First-principles data

Task: estimate the DFT-LDA result for ZrSi7C8 [P3m1].
Answer: volume 10.8 Å³/atom

Q: What does DFT (PBEsol) give for Cs2LiInBr6 [No. 225] (at 1.5 GPa)?
A: The volume is 29.6 Å³/atom.

Q: What does rev-vdW-DF2 give for Co3Ni2Ru [No. 164]?
A: The volume is 11.3 Å³/atom.

Measurements on Li8GeO6 (P63cm) find a volume of 9.37 Å³/atom (diffraction).
Task: estimate the DFT (PBEsol) result for Li8GeO6 [R-3].
Answer: volume 8.0 Å³/atom

Task: estimate the r2SCAN meta-GGA result for KLiTa2O6 [R3] (-1.5% biaxial strain in the (0001) plane).
Answer: volume 12.1 Å³/atom

Q: What does PET-OMat-S (machine-learned potential) give for PdCoSi [No. 38]?
A: The volume is 13.1 Å³/atom.

Q: What does BLYP give for TiWAl2 [No. 123]?
A: The volume is 16.3 Å³/atom.

Measurements on unstrained Ge2N2O (Cmc21) find a volume of 13.68 Å³/atom (diffraction).
Task: estimate the PET-MAD-S 1.6 (machine-learned potential) result for Ge2N2O [No. 36] (-0.5% biaxial strain in the (001) plane).
Answer: volume 13.6 Å³/atom

Q: What does GFN1-xTB (tight binding) give for WTiS2Se2 [No. 156]?
A: The volume is 17.8 Å³/atom.

Task: estimate the DFT (PBEsol) result for cobalt digermanide [No. 64] (+0.5% uniaxial strain along [010]).
Answer: volume 14.1 Å³/atom

In the lab, RbAlO2 (Fd-3m) shows a volume of 15.47 Å³/atom (diffraction).
Q: What does DFT (PBEsol) give for rubidium aluminate [No. 227]?
A: The volume is 16.3 Å³/atom.

As measured, LaAlO3 (R-3c) has a volume of 10.85 Å³/atom (diffraction).
Q: What does SevenNet-0 (machine-learned potential) give for rhombohedral lanthanum aluminate?
A: The volume is 11.1 Å³/atom.

Q: What does DFT (PBEsol) give for HfGe4SiN8 [No. 160]?
A: The volume is 10.3 Å³/atom.

Task: estimate the PBE+D3(BJ) result for CuSbF2Cl2 [P4mm].
Answer: volume 17.8 Å³/atom

In experiments on NbC (Fm-3m), the volume is 11.16 Å³/atom (diffraction).
Q: What does rev-vdW-DF2 give for niobium carbide [No. 194]?
A: The volume is 13.3 Å³/atom.

Q: What does MACE-MPA-0 (machine-learned potential) give for Zr3Si3N8 [No. 174]?
A: The volume is 13.5 Å³/atom.